Simulation summary

When platinum replacing copper in dicalcium cuprate (Ca2CuO3) (space group Immm) (20% Pt-doped) is calculated with optB86b-vdW (remark: doubtful: the average over energy may be far from the value at the Fermi level itself, and can even change the other way), the D(E) averaged from about 0.4 eV below to about 0.4 eV above EF is 0.124 states/eV per atom. When Sn substituting for Sb in MgPd2Sb (space group Fm-3m) (1 in 8) is calculated with r²SCAN+rVV10+SOC, the D(E) averaged from about 0.4 eV below to about 0.4 eV above EF is 0.312 states/eV per atom. We ran DD-RSH-CAM on a neutral magnesium vacancy (site 2 of 2) in ordered Mg0.5Zn0.5O (space group P-421m) (cell size N_atoms = 32) and found that its computed HOMO-LUMO energy gap ΔEHL is 2.843 eV, its net magnetic moment of the simulation cell (spin only) is 2 μB and its maximum atom-resolved spin moment is 0.488 μB. When a neutral C vacancy in TiTaC (space group P3m1) (27-atom cell, from the pure elements) is calculated with PET-MAD-S 1.6 (machine-learned potential), the defect formation energy is 2.92 eV. When C14 CeOs2 (space group P63/mmc) is calculated with r²SCAN, the D(E) averaged from about 0.4 eV below to about 0.4 eV above EF is 1.526 states/eV per atom. We ran r²SCAN on AlGa3La(100) surface (space group I4mm) (4.5-Å-thick slab) and found that its average nearest-neighbor distance ⟨dNN⟩ is 2.761 Å, its slab thickness d between the centres of the outermost atoms is 2.736 Å and its min. internuclear distance is 2.621 Å. When Ti3Se(010) surface (space group Cmcm) (4.7-Å-thick slab) is calculated with GGA-PBEsol, the vacuum work function is 3.88 eV. We ran r²SCAN on a neutral phosphorus antisite on the arsenic site in B3PAsSb (space group Cm) (36-atom supercell, referenced to the pure elements) and found that its defect formation energy is -0.59 eV. We ran WC on GaPtZrLi(110) surface (space group F-43m) (6.7-Å-thick slab) (remark: doubtful: it includes the strain energy of another functional's geometry) and found that its surface energy is 1.75 J m-2. When a neutral zinc vacancy (site 1 of 3) in Zn3Cd4MgO8 (space group P3m1) (cell size N_atoms = 48) is calculated with r²SCAN, the net magnetic moment of the simulation cell (spin only) is 1.995 μB and the maximum atom-resolved spin moment is 0.635 μB. Measurements on Nb3Ba2CsO10 (P4/mmm) find a band gap of 3.25 eV (powder, diffuse reflectance). We ran HSE on Nb3Ba2CsO10 (space group P4/mmm) and found that its computed largest energy gap near the Fermi level is 2.783 eV and its computed HOMO-LUMO energy gap ΔEHL is 2.783 eV. We ran r²SCAN+D3(BJ) on Zr4GeC2As(11-20) surface (space group P-6m2) (8.4-Å-thick slab) and found that its D(E) averaged from about 0.2 eV below to about 0.2 eV above EF is 0.360 states/eV per atom. When ruthenium replacing magnesium (4-fold site) in magnesium orthosilicate (Mg2SiO4) (space group Cmc21) (1 of 12 replaced) is calculated with HSE, the ΔE_sub is 5.60 eV. We ran r²SCAN+D3(BJ) on Sn2Au3Pd4(010) surface (space group C2/m) (6.2-Å-thick slab) and found that its vacuum work function is 4.69 eV. We ran HSE on a neutral cadmium vacancy (next to 2 Se and 2 Te) in Zn2Cd2SeTe3 (space group Pm) (32-atom supercell, referenced to the pure elements) (remark: doubtful: it includes the strain energy of another functional's geometry) and found that its defect formation energy is 3.62 eV. When the (001) surface of Sc2TaNbGe2 (space group P-4m2) (7.4 Å film) is calculated with vdW-DF-C09, the computed E_gap is 0.00 eV.